Crystal & Space group & System & expt. & Method & Remark & Result \\
\hline
FePS3 & C2/m & - & a = 5.939, b = 10.296, c = 6.716 Å (monoclinic layered, powder XRD, on the paper's own axes), density = 3.1 g/cm³ (X-ray density, X-ray diffraction) & rev-vdW-DF2 & not the ground state & a-axis length 5.853 Å; length of lattice vector b 10.30 Å; lattice parameter c 6.529 Å; theoretical density 3.234 g/cm3; ⟨dNN⟩ 2.119 Å; angle between the a and c axes of the conventional cell 107.3 deg \\
Cu3Au-type NiPt3 & - & - & - & GGA-PBE & - & volume per atom 14.5 Å^3/atom \\
CoNiSi2 & P21 & +2% uniaxial strain along [001] & - & GGA-PBE & - & density of states within about 0.2 eV of the Fermi energy 0.411 states/eV per atom; strain energy per atom 2.523 meV/atom; uniaxial tensile stress (negative in compression) 3.742 GPa \\
Si2GeC & P-4m2, tetragonal & +1.6% strain applied along the [110] axis & - & GFN1-xTB (tight binding) & - & volume per atom 16.4 Å^3/atom \\